GeSiO4 (space group P2_1/c) by SevenNet-l3i5+D3(BJ) (machine-learned potential) => atomic volume 8.6 Å^3/atom
Mo2IrPt5 (space group Amm2) by r²SCAN => atomic volume 15.2 Å^3/atom
Sn4Ge2PbSi (space group Cm) by PBEsol => atomic volume 30.4 Å^3/atom
Cd4HgSSe4 (space group Imm2) by HSE06 => atomic volume 28.4 Å^3/atom
MnSi2 (space group I4/mmm) by r²SCAN => atomic volume 11.5 Å^3/atom
HfZrCSi (space group P4/mmm) by SevenNet-0 (machine-learned potential) => atomic volume 16.7 Å^3/atom
Ag6Al (space group I4/mmm) by EAM (force field) => atomic volume 17.0 Å^3/atom
Hf2Ir (space group I4/mmm) by PBEsol => atomic volume 18.2 Å^3/atom
ZrSnTe4 (space group P2/m) by r2SCAN+D3(BJ)-ATM => atomic volume 32.6 Å^3/atom
Ni4AgAuSn8 (space group C2/m) by r²SCAN => atomic volume 19.8 Å^3/atom
MnFeAu4Pd3 (space group Cm) by HSE03 => atomic volume 16.2 Å^3/atom
Li2AlGaTe4 (space group I-4) by PET-MAD-S 1.6 (machine-learned potential) => atomic volume 30.0 Å^3/atom
TaCrAlC (space group P6_3mc) by r²SCAN => atomic volume 12.7 Å^3/atom
Ca3SnO (space group P4/mmm) by MACE-MPA-0 (machine-learned potential) => atomic volume 23.1 Å^3/atom [observed: Ca3SnO (Pm-3m): volume 22.59 Å³/atom (diffraction)]
Mg2Cd2S2TeSe (space group P4/mmm) by r2SCAN+D3(BJ) => atomic volume 21.7 Å^3/atom
In2Ga4SeS5 (space group Cm) by rev-vdW-DF2 => atomic volume 24.0 Å^3/atom
LaBiO4 (space group C2/c) by PBEsol => atomic volume 14.7 Å^3/atom
CuAuInAlTe4 (space group I-4) by Hartree-Fock => atomic volume 33.7 Å^3/atom
Ba4Hg2As3P (space group Cm) by r²SCAN => atomic volume 32.3 Å^3/atom
γ-Mg2SiO4 by HSE06 => atomic volume 9.3 Å^3/atom [observed: volume 9.36 Å³/atom (diffraction)]
Sr3CaCd4P6 (space group Cm) by PET-OMAD-S (machine-learned potential) => atomic volume 23.1 Å^3/atom
Sr2UAg2S5 (space group C2/m) by MACE-MPA-0 (machine-learned potential) => atomic volume 24.1 Å^3/atom
PtS2 (space group Fd-3m) by r²SCAN => atomic volume 20.8 Å^3/atom [observed: PtS2 (P-3m1): volume 18.26 Å³/atom (diffraction)]
LaScNi2Si2 (space group P-3m1) by r2SCAN+rVV10 => atomic volume 17.4 Å^3/atom
NbMoS2Se2 (space group Cm) by r2SCAN+D3(BJ) => atomic volume 19.7 Å^3/atom
Ba2Ni3PdP8 (space group P-4m2) by HSE06 => atomic volume 17.9 Å^3/atom
TaWSiC3 (space group Cm) by PBEsol => atomic volume 12.2 Å^3/atom
Al2PAs (space group P2_1/m) by PBEsol => atomic volume 22.3 Å^3/atom
Sc5Ru (space group P-1) by r2SCAN+rVV10 => atomic volume 21.9 Å^3/atom
In4Se3S (space group Pm) by HSE06+D3 => atomic volume 29.3 Å^3/atom
FePdP (space group P4/nmm) by r2SCAN+rVV10 => atomic volume 12.5 Å^3/atom
Ag2AlGaS4 (space group C2/m) by r²SCAN => atomic volume 20.0 Å^3/atom